{"formula": "wurtzite CdS", "sg": "P63mc", "case": "started as wurtzite", "xc": "GW (G0W0@PBE)", "computed electronic band gap [eV]": 2.0, "experiment": "band gap 2.58 eV (at 1.3 K)"}